Computed values

formula, space group, system, theory, remark, result, experimental value
molybdic oxide (MoO3), -, "nanosheet, biaxial in-plane strain ε = +1.5%", HSE06, -, valence band maximum below the vacuum level 9.6 eV, -
W3MoS8, P-6m2, -4.5% biaxial strain in the (0001) plane, GFN1-xTB (tight binding), -, calculated smallest direct gap 1.771 eV, "Mo0.25W0.75S2 (alloy, P63/mmc): band gap = 2.27 eV (1 layer, 300 K, scanning tunnelling spectroscopy)"
orthorhombic Nb3VO8, Cmmm, -1% [010] uniaxial strain, HSE06, not the ground state, calculated Eg 0.0 eV, -
rhombohedral Ag2VNbO6, R3, keeping the Ag2TaNbO6 lattice, optB88-vdW, doubtful, directionally averaged hole effective mass (harmonic mean) 2.816 m_0, -
rock-salt ScS, Fm-3m, -, PET-OMat-S (machine-learned potential), -, aggregate compressional wave velocity VP 6.471 km/s; polycrystalline transverse sound velocity 3.329 km/s; Debye temperature derived from elastic moduli 425.1 K, -
monoclinic GeSi11, Cm, -, MACE-MPA-0 (machine-learned potential), -, VRH shear modulus G 52.11 GPa; E_VRH 129.8 GPa, -
hexagonal Cr2SbP2, P6_3/mmc, -, vdW-DF2, doubtful: it includes the strain energy of another functional's geometry, E_f 0.5 eV/atom, -
layered lithium niobite, -, -0.5% isotropic strain within the (0001) plane, MACE-MPA-0 (machine-learned potential), -, V/N 10 A^3/atom, unstrained LiNbO2 (P63/mmc): volume = 9.66 Å³/atom (diffraction)
trigonal TaVC, P3m1, -, WC, -, density of electronic states g(E) within roughly 0.2 eV on either side of the Fermi level 0.389 states/eV per atom; Fermi velocity averaged over the Fermi surface 2.578 10⁵ m/s, -
monoclinic ordered PdNiGe0.5Si1.5, Pm, -3.6% isotropic strain within the (010) plane, PBE, -, V/N 14 A^3/atom, -
hexagonal cadmium(II) telluride, -, at a pressure of 2 GPa, PBEsol, -, calculated smallest direct gap 0.787 eV, "CdTe (wurtzite, P63mc): band gap = 1.53 eV (nanostructure, micro-photoluminescence)"
Sc2Ge2O7, C2/c, -, PBE, doubtful, directionally averaged hole effective mass (harmonic mean) 3.821 m_0, -